{"compound": "Ba3Pd4Zn4", "space_group": "I-43m", "system": "(100) surface, 7.9 Å film", "method": "optB88-vdW", "E_vac − EF [eV]": 3.9}
{"compound": "rutile-type ZrO2", "method": "HSE", "directional harmonic mean hole mass ⟨1/mh*⟩⁻¹ [m0]": 1.861}
{"compound": "monoclinic Pd4AgAu2", "space_group": "C2/c", "method": "PET-OMAD-S (machine-learned potential)", "VRH shear modulus G [GPa]": 45.01, "Young's modulus E in the Hill approximation [GPa]": 124.0, "ω_max(Γ) of the simulation cell [cm^-1]": 204.2, "energy relative to the composition-weighted average of Pd4Au3 and Pd4Ag3 in their Immm forms [meV atom⁻¹]": -4.343, "ν (Hill average)": 0.378, "longitudinal sound velocity vl (polycrystalline) [km/s]": 4.017}
{"compound": "PdPt2Pb7", "space_group": "Fmm2", "method": "PET-OMAD-S (machine-learned potential)", "V/N [Å³/atom]": 25}
{"compound": "NiAl2", "system": "(100) film, about 13 Å thick ({111} on the underlying cubic axes), with Si for the outermost Al", "method": "GGA-PBEsol", "average nearest-neighbor distance [Å]": 2.475, "out-of-plane distance between the outermost atoms [Å]": 10.74, "dNN between a substituted site and the rest of the film [Å]": 2.595}
{"compound": "orthorhombic CaMg5Ag2", "space_group": "Immm", "system": "(100) surface plane, thickness t = 9.0 Å", "method": "HSE", "remark": "doubtful: it includes the strain energy of another functional's geometry", "surface energy per unit area [J/m^2]": 0.7}
{"compound": "hexagonal Y2Pd6Sb3", "space_group": "P-62m", "system": "(10-10) surface plane, thickness t = 6.6 Å", "method": "TM", "E_vac − EF [eV]": 4.1}
{"compound": "MgO", "space_group": "Fm-3m", "system": "Nb substituting for Mg, 12.5% Nb", "method": "GGA-PBEsol", "net spin magnetization integrated over the cell [μ_B]": 2.984, "maximum spin magnetic moment on a single atom [μ_B]": 1.588}
{"compound": "hexagonal Ru5Rh", "space_group": "P-6m2", "system": "(11-20) surface plane, thickness t = 6.7 Å", "method": "SOGGA", "remark": "doubtful: it includes the strain energy of another functional's geometry", "surface energy per unit area [J/m^2]": 3.9}
{"compound": "tetragonal FeZn", "space_group": "P4/mmm", "system": "(110) surface plane, thickness t = 7.1 Å", "method": "HSE", "remark": "doubtful: the cells may be in different spin or electronic states, so their differences needn't come from the stated change", "net magnetization [μB per atom]": 1.5}
{"compound": "orthorhombic Sc4O", "space_group": "Cmce", "system": "(110) surface plane, thickness t = 11.2 Å", "method": "MACE-MPA-0 (machine-learned potential)", "surface energy per unit area [J/m^2]": 1.6}
{"compound": "MgSc2Au2", "space_group": "P4/mbm", "system": "(100) surface, 15.3 Å film", "method": "BLYP", "remark": "doubtful: the cells may differ in a second way, such as a distortion that only some of them made, so their differences needn't come from the stated change", "density of states N(E) averaged over approximately EF ± 0.2 eV [states/eV per atom]": 0.782}
{"compound": "tetragonal AgCu5", "space_group": "P4/mmm", "system": "neutral Cu vacancy (V_Cu) (site 1 of 3), 54-atom host supercell", "method": "HSE", "density of states N(E) averaged over approximately EF ± 0.4 eV [states/eV per atom]": 0.231}
{"compound": "Zr2Sb", "space_group": "I4/mmm", "method": "r²SCAN", "E_form [eV per atom]": -0.8}
{"compound": "tetragonal ordered Ba0.8Sr0.2Zn", "space_group": "P4/mmm", "system": "(110) surface plane, thickness t = 11.2 Å", "method": "r²SCAN", "E_vac − EF [eV]": 2.5}
{"compound": "tetragonal Ba3Ta2O7", "space_group": "I4/mmm", "system": "neutral O vacancy (V_O) (site 3 of 3), 24-atom supercell, elemental reference states", "method": "r²SCAN", "defect formation enthalpy ΔHf [eV]": 6.8}
{"compound": "trigonal Mg2Ag3In", "space_group": "P-3m1", "system": "(11-20) surface plane, thickness t = 4.7 Å", "method": "r2SCAN+D3(BJ)-ATM", "E_vac − EF [eV]": 4.0}
{"compound": "tetragonal FePt5", "space_group": "P4/mmm", "system": "(101) surface plane, thickness t = 8.0 Å", "method": "HSE", "remark": "doubtful", "E_vac − EF [eV]": 5.1}
{"compound": "triclinic NaAgCl6", "space_group": "P-1", "system": "neutral Cl vacancy (V_Cl) (3-fold site), 32-atom host supercell", "method": "rVV10", "calculated largest spacing between adjacent energy levels near the Fermi level [eV]": 1.386, "calculated energy gap between occupied and unoccupied states [eV]": 0.350}
{"compound": "orthorhombic ordered Rb0.5Na2.5As", "space_group": "Immm", "system": "neutral Na vacancy (V_Na) (2-fold site), 32-atom host supercell", "method": "r²SCAN", "maximum spin magnetic moment on a single atom [μ_B]": 0.183}
{"compound": "orthorhombic ZnSnO3", "space_group": "Pnc2", "system": "(010) surface plane, thickness t = 15.6 Å", "method": "mBEEF", "calculated band gap [eV]": 1.5, "experiment": "bulk ZnSnO3 (R-3): band gap = 3.7 eV (powder, optical absorption)"}
{"compound": "tetragonal TaPd", "space_group": "P4/nmm", "system": "substitutional Al on the Ta site (Al_Ta), substitution level 1/16", "method": "GGA-PBEsol", "density of states N(E) averaged over approximately EF ± 0.4 eV [states/eV per atom]": 0.503}
{"compound": "monoclinic IrSnS4", "space_group": "C2/m", "method": "LDA", "density of states N(E) averaged over approximately EF ± 0.2 eV [states/eV per atom]": 0.735}
{"compound": "ScTiIr", "space_group": "Pnma", "system": "(001) surface, 7.7 Å film", "method": "HSE12s", "E_vac − EF [eV]": 3.1}